Computed values

RuCoNi2 in Cc, +2.4% uniaxial strain along [100] by LDA -> magnetization M 0.65 μB per atom
ordered Hf0.25Zr0.75N in No. 166, -1.5% uniaxial strain parallel to [0001] by PBEsol -> mean ε_trans 0.455 %
KLaHf2O6 in I-42m by HSE06 -> calculated min. direct gap 5.616 eV
ordered Ge0.25Sn0.75O2 in No. 65 by rigid-ion Morse (force field) -> volume 11.3 A^3/atom
Mg4PCl5 in No. 189 by optB88-vdW (remark: without LO-TO splitting) -> highest-frequency Γ mode without LO–TO splitting 378 cm⁻¹
diamond cubic Si in Fd-3m by PBE -> density ρ 2.281 g/cm^3, mean distance to the closest neighbouring atom 2.368 Å, lattice constant a 5.469 Å, avg. NN distance at the Si site (4 neighbors) 2.368 Å [measured: density = 2.3 g/cm³ (298 K, rounded value), a = 5.431 Å (298 K)]
Fe5Ni3 in No. 65 by SevenNet-l3i5 (machine-learned potential) -> lowest zone-centre optic mode frequency (negative when imaginary) 77.86 cm⁻¹
MgV2O6 in No. 12 by LDA -> calculated energy band gap 2.44 eV
Ni2In-type Mn2Sn by LDA (remark: doubtful) -> D(E) averaged from about 0.2 eV below to about 0.2 eV above EF 0.967 states/eV per atom
Zr2NbCN2 in No. 164 by revTPSS -> formation energy per atom -1.35 eV per atom
cubic Laves phase CaAl2 by PBE+D4 -> volume 20.9 A^3/atom [measured: volume = 21.49 Å³/atom (diffraction)]
Ag3Cu3Sn2 in Pmm2, +1.5% biaxial strain in the (100) plane, other dimensions held by LDA (remark: doubtful) -> energy relative to the unstrained structure 4.877 meV per atom
WReS2Te2 in No. 187 by rev-vdW-DF2 -> volume 21.3 A^3/atom
LaScSi in No. 139 by PET-OMAD-S (machine-learned potential) (remark: without LO-TO splitting) -> highest-frequency Γ mode without LO–TO splitting 306 cm⁻¹
VSeTe, free-standing 2D crystal, uniaxially strained in-plane by +3%, normal to a shortest lattice vector, remaining dimensions unchanged by PBEsol -> mean distance to the closest neighbouring atom 2.548 Å, thickness d from the bottommost to the topmost atom 3.290 Å, shortest bond length from V to its first coordination sphere 2.471 Å, d_max from V to its first coordination shell 2.718 Å
HfNiSi2 in Pmma, at 12 GPa by PET-MAD-S 1.6 (machine-learned potential) -> volume 13.6 A^3/atom